crystal, space group, system, method, remark, result, experiment
titanium monofluoride, "R-3m, no. 166", "2D sheet, 4 monolayers", r2SCAN meta-GGA, -, vacuum work function 4.09 eV, -
C8 Hf2 Nb2 Ta1 Ti3, "P1, no. 1", -, MACE-MPA-0 (machine-learned potential), -, v_t (polycrystal) 4.743 km/s; Debye temperature from elastic constants 697.8 K, -
Mo1 Si4 W3 Zr4, "C2/m, no. 12", -, GGA-PBEsol, -, mean density of states in a window of roughly ±0.4 eV centred on E_F 0.504 states/eV per atom, -
Al1 Cu1 Nb1 Ni1, "F-43m, no. 216", "(110)-oriented surface, film 4.2 angstroms in thickness", r2SCAN+rVV10, -, vacuum work function 4.57 eV, -
Cd4 S1 Se3, "Pm, no. 6", -, HSE06 hybrid DFT, -, calculated maximum bandgap in the neighbourhood of the Fermi energy 1.630 eV; calculated highest occupied to lowest unoccupied eigenvalue gap 1.630 eV, -
Y6As5Bi, C2/m, -, optB88-vdW, -, calculated bandgap energy 0.00 eV, -
Cd3 S4 Zn1, "R3m, no. 160", "(11-20)-oriented surface, film 10.1 angstroms in thickness", GGA-PBEsol, -, valence band maximum below the vacuum level 5.97 eV, -
S1 Te9 Zn10, "P1, no. 1", "neutral missing Te atom (site 5 of 9), 40-atom host supercell", GW (G0W0 from r2SCAN), -, calculated maximum bandgap in the neighbourhood of the Fermi energy 1.770 eV; calculated highest occupied to lowest unoccupied eigenvalue gap 1.770 eV, -
Al2NP, P-4m2, "neutral Cu interstitial, 32-atom cell, from the pure elements", r2SCAN meta-GGA, -, formation energy E_f 1.53 eV, -
Ba4SiCl4, C2/m, -, WC, doubtful: it includes the strain energy of another functional's geometry, formation energy per atom -1.83 eV/atom, -
M-gadolinium niobate, -, "F atom occupying an O lattice site (3-fold site), substituted fraction x = 1/16", GGA-PBEsol, -, ΔE_sub 0.47 eV, -
Cd2 Pb2 S3 Te1, "P1, no. 1", "neutral missing S atom (site 2 of 3), supercell size: 32 atoms, reference: pure elements", GGA-PBEsol, -, formation energy E_f 2.00 eV, -
Al2 C3 Nb2 Ti3, "R3m, no. 160", "neutral missing C atom (site 3 of 3), supercell size: 40 atoms, reference: pure elements", r2SCAN+D3(BJ), -, formation energy E_f 3.39 eV, -
B4 Ru1 W1, "P-6m2, no. 187", "(11-20)-oriented surface, film 8.7 angstroms in thickness", DFT-LDA, -, vacuum work function 4.91 eV, -
Hf4Cr3C2N5, R3m, "Zr substituting for Hf (site 3 of 4), 8.33% Zr", GGA-PBEsol, -, lattice constant a 3.137 Å; c-axis length 50.80 Å; mean distance between the dopant and its 6 nearest neighbours 2.254 Å; ΔV/V (per-atom volumes) 0.224 %, -
Ag1 As1 O2, "C2, no. 5", -, GGA-PBEsol, -, formation energy per atom -0.83 eV/atom, -
Al9 Cr17 Si1, "I4mm, no. 107", -, GGA-PBEsol, -, mean density of states in a window of roughly ±0.4 eV centred on E_F 0.772 states/eV per atom, -
Cu2CdGeTe4, I-42m, -, HSE12s, doubtful, calculated maximum bandgap in the neighbourhood of the Fermi energy 0.742 eV, -
Ga1 In2 P1 Sb2, "I-4m2, no. 119", "neutral antisite Ga on the Sb sublattice, 30-atom host supercell", r2SCAN meta-GGA, -, average outward movement of the atoms coordinating the defect site -0.160 Å; largest displacement magnitude among host-lattice atoms 0.264 Å, -
Ga2 In1 Te3, -, "neutral antisite Ga on the Te sublattice (site 6 of 6) in a sheet, supercell size: 36 atoms, reference: pure elements", SevenNet-0+D3(BJ) (machine-learned potential), -, formation energy E_f 1.56 eV, -
Co1 Ga1 Ge1, -, "(110) surface slab, thickness ≈ 10 Å, indices referred to the ordered cell, Mn substituted for the outermost Co", DFT-LDA, -, magnetization M 0.37 μB/atom, -
Au2 Rh1 Y1, "P4/mmm, no. 123", "Sr atom occupying an Y lattice site, substituted fraction x = 1/8", r2SCAN meta-GGA, doubtful, mean density of states in a window of roughly ±0.4 eV centred on E_F 0.153 states/eV per atom, -
Cu1 Nb2, "P4/nmm, no. 129", "(100)-oriented surface, film 8.1 angstroms in thickness", N12, doubtful: it includes the strain energy of another functional's geometry, specific surface energy 2.40 J/m², -
Heusler YCu2In, Fm-3m, -, HSE06 hybrid DFT, doubtful: it includes the strain energy of another functional's geometry, formation energy per atom -0.42 eV/atom, -
Cu3 Sb1 Se4, "P-43m, no. 215", "neutral antisite Sb on the Se sublattice, supercell size: 32 atoms, reference: pure elements", r2SCAN meta-GGA, -, formation energy E_f 1.12 eV, -
Cs2 I3 K1, "P-3m1, no. 164", "(11-20)-oriented surface, film 7.9 angstroms in thickness", HSE06 hybrid DFT, -, valence band maximum below the vacuum level 5.69 eV, -
P1 Se4 Y1, "P-1, no. 2", "2D sheet, 1L", r2SCAN+D3(BJ)-ATM, -, valence band maximum below the vacuum level 6.28 eV, -
PtNi3, R-3m, "(10-10) surface, 6.0 Å film", HSE06 hybrid DFT, -, vacuum work function 4.56 eV, -
Ba4 In1 O1, "I4₁/a, no. 88", "(001)-oriented surface, film 9.0 angstroms in thickness", GGA-PBEsol, -, vacuum work function 2.10 eV, -
In1 Li2 Sb1 Se4, "I-4m2, no. 119", -, DFT-LDA, -, mean density of states in a window of roughly ±0.4 eV centred on E_F 0.164 states/eV per atom, -
chromium(III) oxide, -, "(010) surface slab, ~8 Å thick, outermost Cr replaced by Al", r2SCAN meta-GGA, -, E_vac − E_CBM 3.68 eV, -
P2 Sr1 Zn2, "I4/mmm, no. 139", "(101)-oriented surface, film 11.2 angstroms in thickness", r2SCAN meta-GGA, -, valence band maximum below the vacuum level 4.86 eV, "P2 Sr1 Zn2 (P-3m1): ionisation energy 5 eV (powder, photoelectron yield spectroscopy)"